Simulation summary

Bi₃S₂SbSe₃Te (No. 8) / r2SCAN+D3(BJ) / mean atomic volume: 28.5 Å3/atom
Mg₆S₂Se₃Te (No. 156), neutral magnesium vacancy (V_Mg) (next to 3 Se and 1 Te), pure-element reservoirs, 48-atom supercell / r2SCAN / energy of formation: 4.92 eV
γ-ClCu(110), 7.5 Å thick / r2SCAN / ionization potential: 5.41 eV
CrLiSSe (No. 160), neutral sulfur vacancy (V_S), 28-atom simulation cell / WC / net spin magnetisation per cell: 23 Bohr magnetons / max. atomic spin moment ms: 3.085 Bohr magnetons
zirconium tantalum carbide ZrTa₃C₄ (No. 221) / PBEsol / mass density: 12.52 g/cc / average nearest-neighbor distance: 2.245 angstrom / cell length a: 4.490 angstrom / mean nearest-neighbour (NN) distance of zirconium for a coordination number of 6: 2.245 angstrom / mean nearest-neighbour (NN) distance of tantalum for a coordination number of 6: 2.245 angstrom
cesium zinc bromide Cs₂ZnBr₄ (No. 62) / PBE+D3(BJ) / ΔEf: -1.76 eV atom⁻¹
rock-salt BaS(001) (No. 225), 12.9 Å thick / PET-MAD-S 1.6 (machine-learned potential) / E_surf: 0.38 J m-2
Ge2BiSb3Te4Se4 (Cm) / PW91 (remark: doubtful: it includes the strain energy of another functional's geometry) / excess enthalpy over a mechanical mixture of Cm Ge₂BiSb₃Te₈ and Cm Ge₂BiSb₃Se₈: 24.98 meV atom⁻¹
ordered Ge₀.₂Si₀.₈ (No. 8) / r2SCAN / calculated widest gap in the density of states around EF: 0.745 eV / calculated E_LUMO − E_HOMO: 0.745 eV [lab value: Ge0.2Si0.8 (alloy, amorphous): optical gap 1.62 eV (film, hydrogenated (a-Si1-xGex:H), glow discharge)]
Li(001) (No. 225), 19.4 Å thick / revPBE / E_surf: 0.44 J m-2
intermetallic CuIn₄(110) (No. 68), 5.4 Å thick / LDA / WF: 4.34 eV
Na2ZnTaO4 (P-6m2) / PBE (remark: doubtful) / DOS near EF (about ±0.4 eV): 0.124 states/eV per atom
ordered Hf₀.₂₅Ti₀.₇₅O₂ (No. 21), nitrogen-on-oxygen substitution (N_O) (site 1 of 3), on 1 of 24 sublattice sites / PBEsol / net spin magnetisation per cell: 1 Bohr magnetons
calcite CCaO₃, chlorine-on-oxygen substitution (Cl_O), on 1 of 24 sublattice sites / r2SCAN / net spin magnetisation per cell: 1 Bohr magnetons / max. atomic spin moment ms: 0.214 Bohr magnetons
yttrium scandium gallium nitride Y₃Sc₂GaN₆ (No. 156), neutral gallium-on-scandium antisite (Ga_Sc) (site 1 of 2), pure-element reservoirs, 36-atom supercell / PBEsol / energy of formation: 4.30 eV
cristobalite-type GeO₂(001) (No. 92), 5.5 Å thick / PBEsol / ionization potential: 8.17 eV
Ga5Al3As8 (P3m1), Si substituting for Ga (site 5 of 5), 1 in 15 / PBE (remark: doubtful) / energy of substitution: 1.21 eV
Al₅As₂In₃P₆ (No. 5) / PBE+rVV10L (remark: doubtful: it includes the strain energy of another functional's geometry) / ΔEf: -0.41 eV atom⁻¹
vanadium tungsten oxide VWO₅ (No. 51) / PBE / mass density: 6.288 g/cc / average nearest-neighbor distance: 1.853 angstrom / cell length a: 7.459 angstrom / unit-cell parameter b: 3.736 angstrom / unit-cell edge length c: 5.967 angstrom / mean nearest-neighbour (NN) distance of vanadium for a coordination number of 4: 1.833 angstrom
As, tellurium substitutional (Te_As) in a sheet, on 1 of 32 sublattice sites / HSE06 (remark: doubtful) / net spin magnetisation per cell: 1 Bohr magnetons
Sc2InN3 (I4/mmm), Al substituting for Sc, 1 in 10 / PBE0 / calculated widest gap in the density of states around EF: 2.486 eV / calculated E_LUMO − E_HOMO: 2.486 eV
ordered CdTe₀.₇₅S₀.₂₅ (No. 215) / PBEsol+D3(BJ) / highest Gamma-point phonon wavenumber of the calculated cell: 255.8 cm^-1
manganese iron nickel boride MnFe₂NiB₂ (No. 42), cobalt-on-manganese substitution (Co_Mn), on 1 of 6 sublattice sites / r2SCAN / DOS near EF (about ±0.4 eV): 0.505 states/eV per atom / spin polarization near the Fermi level: -16.64 % / net spin magnetisation per cell: 42.74 Bohr magnetons / max. atomic spin moment ms: 2.624 Bohr magnetons
W2S3Se (Pm), sheet, 1 layer / vdW-DF-cx (remark: doubtful) / electron affinity χ: 4.08 eV
O₂Ti(B) (No. 12), (110) surface plane, 10.7 Å thick / HSE06 / ionization potential: 8.32 eV [lab value: TiO2 (P42/mnm): ionisation energy 8 eV ((110) face)]
ordered In₀.₅Ga₀.₅Te, lead-on-gallium substitution (Pb_Ga) in a sheet, on 1 of 9 sublattice sites / PBE / WF: 4.61 eV
intermetallic IrAl₂ (No. 123), zinc-on-aluminum substitution (Zn_Al), on 1 of 16 sublattice sites / PBE / cell length a: 4.291 angstrom / unit-cell edge length c: 2.813 angstrom / avg. dopant–NN distance (10 neighbors): 2.808 angstrom / atomic volume change ΔΩ/Ω0: 0.093 %
GeHfO₈Sn₂ (No. 47) / HSE06@PBE / calculated band gap Eg: 3.11 eV
ordered Si₀.₅Sn₀.₅ (No. 166), aluminum-on-tin substitution (Al_Sn), 25% Al doping / PBE / DOS near EF (about ±0.4 eV): 0.231 states/eV per atom
N₇OSi₆ (No. 1), pair in the close arrangement / PBE / pair association energy (negative favors association): -1.595 eV
ordered Sn₀.₂₅Si₀.₇₅(110) (No. 12), 11.6 Å film with H-terminated surfaces / PBE / electron affinity χ: 3.45 eV
GaSbSe₂Te (No. 6) / r2SCAN+rVV10 (remark: doubtful: it includes the strain energy of another functional's geometry) / ΔEf: -0.27 eV atom⁻¹